First-principles data

Q: What does r²SCAN+rVV10 give for the (011) face of Li4Sr4Sb3As (Pmn21, No. 31)?
A: The surface energy is 0.80 J/m^2.

Q: What does DFT (r2SCAN) give for the (100) face of Sr5O2(AsO3)(AsO4) (P21, No. 4)?
A: The surface energy is 0.50 J/m^2.

Task: estimate the r²SCAN+rVV10 result for K2Sn2O3 (I213).
Answer: mass per unit volume 4.26 g/cc, signed distance to the hull of all other phases (positive above) -50 meV/atom and cohesive energy Ec 4.11 eV atom⁻¹
In the lab, K2Sn2O3 (rhombohedral, R-3m) shows a density of 3.98 g/cm³.

Q: What does r²SCAN+rVV10 give for SrMnO3 (Pnma, No. 62)?
A: The maximum local magnetic moment is 2.38 Bohr magnetons, the volume magnetization μ0M is 0.00 T and the energy advantage of parallel spin alignment over the best alternative arrangement is -150 meV per magnetic atom.
Measurements on SrMnO3 (cubic, Pm-3m) find an ordered moment of 2.6 μB (for Mn, 77 K).

Task: estimate the r²SCAN+U result for a neutral O vacancy in Ba3NiO4 (R-3).
Answer: M_tot(with vacancy) − M_tot(pristine) 2 Bohr magnetons

Q: What does DFT (r2SCAN) give for Ni3Ga2Al (P1, No. 1)?
A: The mass per unit volume is 7.81 g/cc, the signed distance to the hull of all other phases (positive above) is 16 meV/atom, the cohesive energy Ec is 4.35 eV atom⁻¹ and the density of states at the Fermi level is 0.32 per eV per atom.

Task: estimate the r²SCAN+rVV10, at 300 K with vibrations result for Cs2HgSnS4 (P21/c, No. 14).
Answer: phonon-corrected volume V at 300 K from the r2SCAN meta-GGA 33.67 Å^3/atom

Task: estimate the DFT (r2SCAN) result for the (0001) face of Nb2Co3Al (P63/mmc, No. 194).
Answer: surface energy 2.42 J/m^2

Q: What does r²SCAN+rVV10 give for As4S4 (C2/c, No. 15)?
A: The enthalpy of formation is -0.16 eV atom⁻¹.
Measurements on it find a formation enthalpy of -31 kJ/mol for AsS (β, 298.15 K).

Q: What does hybrid DFT (HSE06) give for CaO2 (C2/c)?
A: The calculated minimum direct energy gap is 5.32 eV.

Q: What does r²SCAN+rVV10 give for GdI3 (R-3, No. 148)?
A: The atomic volume is 43.0 Å^3/atom.

Task: estimate the DFT (r2SCAN) result for the (021) face of La2Ni3Ge5 (Ibam, No. 72) (nonmagnetic calculation).
Answer: work function Φ 3.89 eV

Q: What does DFT (r2SCAN) give for Ir2In2Sn (P63/mmc, No. 194)?
A: The atomic volume is 20.6 Å^3/atom.

Q: What does DFT (r2SCAN) give for the (010) face of Lu5CdSc5SiO18 (Pc, No. 7)?
A: The surface energy is 1.18 J/m^2.

Q: What does DFT (r2SCAN) give for FeAl (P4/mmm, No. 123)?
A: The enthalpy of formation is -0.20 eV atom⁻¹.
As measured, FeAl (Pm-3m) has a formation enthalpy of -50 kJ/mol (thermochemical measurement).

Task: estimate the DFT (r2SCAN) result for the (211) face of Ac3O4 (I-43d, No. 220).
Answer: surface energy 0.10 J/m^2